First-principles data

yttrium hexaboride in Pm-3m by PBEsol => density of states at the Fermi level 0.123 states/eV per atom
CaGa₅ in F-43m, external pressure of 1 GPa by PBE => density of states at the Fermi level 0.596 states/eV per atom
FeMnNi₂ in P4/mmm by PBEsol (remark: not the ground state) => density of states at the Fermi level 1.272 states/eV per atom, spin polarisation near the Fermi level 36.35 %, largest spin moment on one atom 2.303 μB
AlIn₂S₂Te₂ in P3m1, external pressure of 3 GPa by optB88-vdW => density of states at the Fermi level 0.444 states/eV per atom
AgAuPd₂ in C2/m by PBE => density of states at the Fermi level 0.571 states/eV per atom, mean Fermi velocity 5.290 10⁵ m/s
Al2CS in R-3m by PBEsol => density of states at the Fermi level 0.026 states/eV per atom
CHfNZr in P-6m2, -2% biaxial strain parallel to (0001) by PBEsol => density of states at the Fermi level 0.257 states/eV per atom
NbMnCoIn in F-43m by LDA => density of states at the Fermi level 0.236 states/eV per atom, mean Fermi velocity 1.592 10⁵ m/s
fcc aluminum by PBEsol => density of states at the Fermi level 0.413 states/eV per atom, mean Fermi velocity 14.32 10⁵ m/s, shear modulus (Hill average) 30.55 GPa, Young's modulus (Hill average) 81.62 GPa, elastic constant C11 117.5 GPa, elastic constant C12 65.54 GPa [measured: shear modulus 25 GPa (fcc, 298 K), Young's modulus 70 GPa (bulk), C11 108.2 GPa (single crystal, 293 K, isothermal), C12 61.3 GPa (cubic, single crystal, 298 K)]
BiO₆Pb₂Ta in P4/mmm by PBEsol => density of states at the Fermi level 0.194 states/eV per atom
niobium phosphide in P-6m2 by PBE+rVV10L => density of states at the Fermi level 0.212 states/eV per atom, mean Fermi velocity 3.587 10⁵ m/s
nickel in Fm-3m by PBE => density of states at the Fermi level 1.713 states/eV per atom, mean Fermi velocity 2.867 10⁵ m/s, spin polarisation near the Fermi level -80.18 %, shear modulus (Hill average) 93.91 GPa, Young's modulus (Hill average) 243.0 GPa, elastic constant C11 275.0 GPa [measured: shear modulus 76 GPa (typical value), Young's modulus 215 GPa (purity above 98%), C11 250.8 GPa (10 MHz pulse-echo)]
strontium digallide in P6/mmm by WC => density of states at the Fermi level 0.419 states/eV per atom, mean Fermi velocity 5.865 10⁵ m/s
Cd₃Pd₃Sb₂ in Pm, +1% biaxial strain parallel to (010) by LDA => density of states at the Fermi level 0.394 states/eV per atom, energy relative to the unstrained cell 1.366 meV/atom, mean in-plane stress, positive in tension 1.022 GPa
C₂MoTa in R-3m by PBE => density of states at the Fermi level 0.434 states/eV per atom, mean Fermi velocity 6.148 10⁵ m/s
LaMg₇ in P4/mmm, (001)-plane biaxial strain: +2%, cell clamped out of plane by LDA => density of states at the Fermi level 0.565 states/eV per atom
CoFe₂Ni in P4/mmm, -1.5% [100] uniaxial strain by LDA => density of states at the Fermi level 1.307 states/eV per atom, mean Fermi velocity 2.696 10⁵ m/s, spin polarisation near the Fermi level -12.57 %, largest spin moment on one atom 2.382 μB
Bi₄Pt in P4/nbm, applied [110]–[001] shear of +3.6% by PBE (remark: doubtful) => density of states at the Fermi level 0.464 states/eV per atom
GaAlNP in Pmm2, +1% uniaxial strain along [100], other dimensions held by TPSS => density of states at the Fermi level 0.020 states/eV per atom
Al₇Mg in R-3m by PBE+D3 => density of states at the Fermi level 0.372 states/eV per atom
Ni2GeSi in Pmc21, -3% biaxial strain in the (001) plane by PBEsol => density of states at the Fermi level 0.261 states/eV per atom, energy relative to the unstrained cell 13.74 meV/atom, mean in-plane stress, positive in tension -6.082 GPa
Pb2BiVO6 in P4/mmm, at 12 GPa by rev-vdW-DF2 (remark: not the ground state; doubtful) => density of states at the Fermi level 0.347 states/eV per atom
HfTiGe2 in P21/m, on the lattice of HfTiSi2 by PBEsol => density of states at the Fermi level 0.184 states/eV per atom
AlNZr₂ in P6₃/mmc by PBE => density of states at the Fermi level 0.381 states/eV per atom
BiCuH₄ in Cmmm by rev-vdW-DF2 => density of states at the Fermi level 0.211 states/eV per atom
rock-salt titanium nitride, -2% [001] uniaxial strain by r²SCAN+D3(BJ)-ATM => density of states at the Fermi level 0.390 states/eV per atom, mean Fermi velocity 7.477 10⁵ m/s, energy relative to the unstrained cell 7.812 meV/atom, uniaxial stress, positive in tension -13.55 GPa
CNTiW in P-3m1 by r²SCAN => density of states at the Fermi level 0.670 states/eV per atom
AgNi in R-3m, (11-20)-plane biaxial strain: +3%, cell clamped out of plane by r²SCAN => density of states at the Fermi level 1.030 states/eV per atom, mean Fermi velocity 3.290 10⁵ m/s
VWO5 in I4mm by r²SCAN => density of states at the Fermi level 0.269 states/eV per atom, spin polarisation near the Fermi level 83.97 %
AlRe₂V in F-43m by PBE => density of states at the Fermi level 0.926 states/eV per atom, mean Fermi velocity 3.767 10⁵ m/s
cubic niobium carbide by LDA => density of states at the Fermi level 0.353 states/eV per atom, mean Fermi velocity 8.289 10⁵ m/s
Ba₂MnO₆Sn in P4/mmm by BLYP (remark: not the ground state) => density of states at the Fermi level 0.161 states/eV per atom, spin polarisation near the Fermi level 99.94 %, largest spin moment on one atom 2.676 μB